First-principles data

formula; space group; system; method; remark; calculated band gap E_g [eV]; expt.
hexagonal hafnium sulfide (Hf2S); P6_3/mmc, no. 194; -; HSE06+D3; -; 0.0; -
Föppl-structure Li2O2; -; -; DD-r²SCANH; -; 6.9; optical gap = 3.0 eV (powder, 295 K, UV/Vis diffuse reflectance)
orthorhombic intermetallic Ti3Rh5; Pbam, no. 55; -; DFT (PBE); -; 0.0; -
SbAs3Se6; P21; -; r²SCAN+rVV10; -; 0.7; -
monoclinic RbH2PO4; P2/m, no. 10; -; r2SCAN meta-GGA; -; 1.2; -
orthorhombic IrTe2I; Iba2, no. 45; -; r²SCAN+rVV10; -; 1.0; -
orthorhombic potassium iridium oxide (KIrO3); Cmcm, no. 63; -; HSE06 hybrid DFT; -; 0.6; -
orthorhombic LiHS; Ama2, no. 40; start: r²SCAN; GW (G₀W₀@r²SCAN); -; 6.3; -
orthorhombic KNaSiF6; Pna2_1, no. 33; start: r²SCAN; GW (G₀W₀@r²SCAN); -; 12.7; -
tetragonal lithium copper oxide (LiCuO); I4/mmm, no. 139; -; r²SCANh; -; 2.1; -
orthorhombic silver bismuth sulfide (AgBiS2); Pnnm, no. 58; -; HSE06 hybrid DFT; -; 0.8; AgBiS2 (alloy, Fm-3m): band gap = 0.79 eV (photothermal deflection spectroscopy)
triclinic potassium uranium molybdenum oxide (K6U2Mo4O21); P-1, no. 2; -; r²SCAN+rVV10; -; 2.6; -
rhombohedral yttrium chloride (YCl3); R-3, no. 148; -; DD-r²SCANH with spin-orbit coupling; -; 8.1; -
TlPbI3; Cmcm; -; DFT (PBE); -; 2.2; band gap = 2.23 eV (powder, 295 K, diffuse reflectance)
tetragonal LiSiBO4; I-4, no. 82; -; HSE06 hybrid DFT; -; 8.6; -
rutile TiO2; P4_2/mnm, no. 136; -; an optimally tuned hybrid; -; 3.4; band gap = 3.0 eV (rutile, bulk)
rhombohedral strontium magnesium sulfide (SrMg4S5); R-3m, no. 166; -; HSE06 hybrid DFT; -; 3.4; -
orthorhombic NaGe3P3; Pmc2_1, no. 26; -; r2SCAN meta-GGA; -; 1.4; band gap = 2.06 eV (powder, diffuse reflectance)
KNiCrF6; F-43m; -; r²SCAN+U; -; 3.6; -
triclinic cesium nickel oxide (CsNiO2); P-1, no. 2; -; r²SCAN+U; -; 1.7; -
Pb3O4; C2/m; -; HSE06 hybrid DFT; -; 2.1; Pb3O4 (red lead, P42/mbc): band gap = 2.14 eV
CaVHO2; I4/mcm; -; HSE06 hybrid DFT; -; 2.4; -
rhombohedral ScSiTe3; R-3, no. 148; -; HSE06+D3; -; 1.1; -
orthorhombic yttrium aluminum oxide (YAlO3); Pnma, no. 62; -; r²SCANh; -; 7.2; -
monoclinic vanadium oxide (VO2); C2/m, no. 12; -; DFT (PBE); -; 0.1; VO2 (phase not stated): band gap = 0.67 eV (semiconducting state, below transition)
NaLiMg2F6; R3; -; HSE06 hybrid DFT; -; 9.6; -
elpasolite Cs2NaYCl6; -; -; HSE06 hybrid DFT; -; 6.6; -
hexagonal lanthanum platinum phosphide (LaPtP); P-6m2, no. 187; -; DFT (PBEsol); -; 0.0; -
tetragonal Li5NBr2; P4/mmm, no. 123; -; HSE06 hybrid DFT; -; 1.2; -
tetragonal intermetallic BaAu2Pb2; I4/mmm, no. 139; no spin; r2SCAN meta-GGA; -; 0.0; -
GeSbTe; P3m1; -; HSE06 hybrid DFT; -; 0.2; -
monoclinic cesium holmium telluride (Cs3HoTe3); C2/m, no. 12; -; DFT (PBE); 4f levels left out; 2.1; -